First-principles data

Crystal & Space group & Case & Method & Remark & Result & measured \\
\hline
cubic BaFeO3 & Pm-3m & - & DFT (PBEsol) & - & electronic DOS in a window of about ±0.4 eV centered on the Fermi energy 0.252 states/eV per atom; spin polarization near the Fermi level -23.15 %; largest local magnetic moment (spin contribution) 2.778 μ_B & - \\
V₁₁Ir & C2/m, no. 12 & neutral v_V (site 2 of 5), 24-atom cell & HISS+SOC & - & electronic DOS in a window of about ±0.4 eV centered on the Fermi energy 0.837 states/eV per atom & - \\
GeSb₂Te₄ & R3̄m, no. 166 & - & DFT (PBEsol) & - & formation energy from the elements -0.01 eV per atom & formation enthalpy -79.14 kJ/mol (layered tetradymite-like, 298 K, silver-saturated, extrapolated from 455-505 K, EMF of galvanic cells) \\
CoCuAl₃ & R3m, no. 160 & neutral V_Co, 35-atom cell & DFT (PBEsol) & - & electronic DOS in a window of about ±0.4 eV centered on the Fermi energy 0.647 states/eV per atom; spin polarization near the Fermi level -13.29 %; total spin moment ms of the cell 3.873 μ_B; largest local magnetic moment (spin contribution) 0.712 μ_B & - \\
Ca₂Pd₃NiAs₄ & P4̄m2, no. 115 & neutral Ni_As (site 2 of 3), 30-atom cell, from the pure elements & optB86b-vdW & doubtful: it includes the strain energy of another functional's geometry & E_form 0.67 eV & - \\
Bi2Se3 & R-3c & (0001) surface, 6.5 Å film & HSE06 hybrid DFT & - & theoretical energy gap 1.49 eV & bulk Bi2Se3 (trigonal layered, R-3m): band gap 0.2 eV (optical measurement) \\
SnO2 & I41/amd & - & HSE06 hybrid DFT & - & mean atomic volume 28.5 A^3/atom & SnO2 (P42/mnm): volume 11.91 Å³/atom (diffraction) \\
LaRh₂GaGe & I4mm, no. 107 & neutral Ge_Rh, 25-atom cell & DFT (PBEsol) & - & electronic DOS in a window of about ±0.4 eV centered on the Fermi energy 0.573 states/eV per atom & - \\
YSc₂N & R3̄m, no. 166 & - & DFT (PBEsol) & - & a-axis length 3.238 angstrom; lattice constant c 25.14 angstrom & - \\
PtCu3 & Pm-3m & (311) surface, 5.5 Å film & r2SCAN meta-GGA & - & mean nearest-neighbor separation 2.509 angstrom; separation of the film's two opposite outermost atomic planes 4.250 angstrom; closest atom–atom distance 2.493 angstrom & - \\
NbCrTe₅ (001) & P2₁/m, no. 11 & 20.1 Å film & r2SCAN meta-GGA & - & magnetic moment 0.42 Bohr magnetons per atom & - \\
HfVO₄ & I4₁md, no. 109 & - & r2SCAN meta-GGA & - & magnetic moment 0.17 Bohr magnetons per atom & - \\
Sc4SnBiN2 & P-6m2 & (11-20) surface, 8.3 Å film & EV93 & - & electronic DOS in a window of about ±0.2 eV centered on the Fermi energy 0.672 states/eV per atom & - \\
NbW3S3Se5 & Pm & neutral Se vacancy (site 1 of 5), 24-atom cell & HISS & doubtful: the average over energy may be far from the value at the Fermi level itself, and can even change the other way & electronic DOS in a window of about ±0.4 eV centered on the Fermi energy 0.068 states/eV per atom & - \\
Y5Ag & P4/mmm & - & DFT (PBEsol) & - & electronic DOS in a window of about ±0.4 eV centered on the Fermi energy 1.428 states/eV per atom; G_VRH 26.07 GPa; isotropic Young's modulus in the Voigt–Reuss–Hill (VRH) scheme 66.11 GPa; elastic constant C11 83.21 GPa; elastic constant C12 23.25 GPa; elastic constant C13 36.70 GPa & - \\
thortveitite-type Mn₂As₂O₇ & - & - & HLE17 & not the ground state & magnetic moment 0.91 Bohr magnetons per atom & - \\
ZrCoNiSn & F4̄3m, no. 216 & Ir_Co, 1 in 8 & r2SCAN meta-GGA & - & lattice volume change on a per-atom basis 1.170 % & - \\
NaAlI4 & I-4 & (100) surface, 14.3 Å film & DFT (PBEsol) & - & E_vac − E_VBM 6.46 eV & - \\
CaFe₂Si₂ & I4/mmm, no. 139 & - & r2SCAN meta-GGA & - & magnetic moment 0.81 Bohr magnetons per atom & - \\
SrAuCuGe₂ (100) & I4̄m2, no. 119 & 6.5 Å film & HSEsol & - & work function φ 3.94 eV & - \\
orthorhombic GeS & Pnma & sheet, 1 layer & MS2 & - & theoretical lowest direct band-gap energy E_dir 2.020 eV & bulk GeS (Pnma): smallest direct gap 1.59 eV (single crystal, 295 K, photoreflectance) \\
NbMo5 & C2/m & (010) surface, 8.9 Å film & HSE06 hybrid DFT & - & theoretical energy gap 0.00 eV & - \\
NbCrB8 & C2/m & - & SOGGA11 & - & mean atomic volume 8.4 A^3/atom & - \\
Ag₂MnGeTe₄ & I4̄2m, no. 121 & neutral Te_Mn, 32-atom cell, from the pure elements & r2SCAN meta-GGA & - & E_form 2.64 eV & - \\
Hg2PoTe & P4/mmm & - & optB88-vdW & - & electronic DOS in a window of about ±0.4 eV centered on the Fermi energy 0.578 states/eV per atom & - \\
ZrCl₂I₂ & P2/c, no. 13 & neutral Cuᵢ, 30-atom cell & r²SCAN+D3(BJ)-ATM & doubtful & total spin moment ms of the cell 1 μ_B & - \\
L12 Pt3Ag & Pm-3m & Re substituting for Ag, 1 in 8 & MACE-MPA-0 (machine-learned potential) & - & substitutional energy -1.52 eV & - \\
Ta₄AlC₃ MAX phase & - & Pb_Al, 25% Pb & r²SCAN+SOC & - & electronic DOS in a window of about ±0.4 eV centered on the Fermi energy 0.317 states/eV per atom & - \\
MnFe₃Si₄ & R3, no. 146 & Ga_Si (next to 6 Fe, 1 Mn and 6 Si), 1 in 16 & PBEsol+DMFT & - & largest long-lived d-shell local moment in the paramagnetic state 0.612 μ_B; max. d-shell μ_inst 1.914 μ_B & - \\
LuPtAs & P6₃/mmc, no. 194 & Si_As, 25% Si & HSE06 hybrid DFT & - & electronic DOS in a window of about ±0.4 eV centered on the Fermi energy 0.279 states/eV per atom & - \\
SrPtZn & P-6m2 & (11-20) surface, 6.5 Å film & DFT (PBEsol) & - & work function φ 3.39 eV & - \\
HfZrCu₃ (010) & Cmcm, no. 63 & 12.6 Å film & LDA+SOC & - & work function φ 3.64 eV & - \\